First-principles data

| compound | space group | measured | functional | remark | result |
|---|---|---|---|---|---|
| monoclinic Br₂F₄IrK₂ | C2/m | - | r2SCAN | - | computed band gap 0.50 eV |
| monoclinic Al₃Cs₂F₁₃Tl₂ | P2/m | - | r2SCAN+rVV10 | - | energy of formation -3.37 eV per atom |
| MnGa2 | C2/m | - | r2SCAN+rVV10 | - | net moment 0.00 μB per atom |
| tetragonal Cu₂FeMnS₄ | P4̄2₁m | - | r2SCAN | - | largest atomic moment 4.02 μB; magnetisation 0.08 T; size of the spin polarisation at Fermi level 56 %; lead of parallel spins over the best other order -155 meV per magnetic atom |
| rock-salt ClNa | Fm3̄m | volume = 21.99 Å³/atom (293 K, diffraction) | LDA | - | volume 20.4 Å³ per atom |
| orthorhombic Al₂F₂O₄Si | Pnma | - | DD-r2SCANH | - | computed band gap 10.74 eV |
| orthorhombic I₅MnW | Ama2 | - | r2SCAN+U+rVV10 | - | density 5.25 g/cm³; energy above competing phases -21 meV/atom |
| orthorhombic Co₂GeNi | Cmcm | - | r2SCAN | - | largest atomic moment 1.69 μB; magnetisation 0.00 T; size of the spin polarisation at Fermi level 0.0 %; lead of parallel spins over the best other order -47.4 meV per magnetic atom |
| Nd3TmO6 | P3m1 | - | r2SCAN | 4f levels left out | computed band gap 4.36 eV |
| orthorhombic GdLiO₆Ti₂ | Pmn2₁ | - | r2SCAN+U | - | density 5.39 g/cm³; energy above competing phases 37 meV/atom |
| orthorhombic Be₂Os | Pnma | - | r2SCAN | - | energy of formation -0.28 eV per atom |
| monoclinic As₂Ge₃ | C2/m | - | r2SCAN | - | computed band gap 1.29 eV |
| cubic ordered Rb₀.₇₅K₁.₂₅O | P4̄3m | - | r2SCAN | - | volume 23.1 Å³ per atom |
| Cs3ZnICl4 | I4/mcm | - | r2SCAN+rVV10 | - | net moment 0.00 μB per atom |
| cubic AsCa₃Cl₃ | Pm3̄m | - | PBEsol, harmonic | - | lowest optical phonon at Γ (negative if imaginary) by PBEsol 70 cm⁻¹; highest phonon at Γ without the LO shift by PBEsol 242 cm⁻¹; lowest phonon among the waves that double the cell (negative if imaginary) by PBEsol 55 cm⁻¹; most imaginary phonon (negative, or 0 if there is none) by PBEsol 0 cm⁻¹; top of the phonon spectrum by PBEsol 294 cm⁻¹; mean phonon frequency by PBEsol 149 cm⁻¹ |
| tetragonal F₆ReV | P4/mmm | - | r2SCAN+U | - | net moment 0.00 μB per atom |
| PdF2-type CoF₂ | - | CoF2 (tetragonal, P42/mnm): density = 4.46 g/cm³ | r2SCAN+U | - | density 4.99 g/cm³; energy above competing phases 25 meV/atom |
| Ti5Se3S3Cl8 | P3 | - | HSE06 | - | computed band gap 0.51 eV |
| KClF2 | R-3m | - | PBE | - | net moment 0.00 μB per atom |
| cubic Na₃PtSb | P2₁3 | - | HSE06 | - | computed band gap 0.00 eV |
| EuZr(BO3)2 | R-3 | - | r2SCAN | - | density 4.92 g/cm³; energy above competing phases 0 meV/atom; cohesive energy 6.87 eV/atom |
| monoclinic DyLi₃S₃ | Pm | - | a learned potential, quasi-harmonic to first order, on a structure that the potential relaxed and DFT didn't | - | mean linear thermal expansion at 300 K by a learned potential 17.6 10⁻⁶/K; mean linear thermal expansion from 300 to 1000 K by a learned potential 19.6 10⁻⁶/K; mean Grüneisen parameter at 300 K by a learned potential 1.03; thermal pressure coefficient at 300 K by a learned potential 1.92 MPa/K |
| rhombohedral Al₃FeO₆ | R32 | - | r2SCAN+U | - | computed band gap 2.91 eV |
| tetragonal CdNaRbTe₂ | I4̄m2 | - | HSEsol | - | computed band gap 1.79 eV |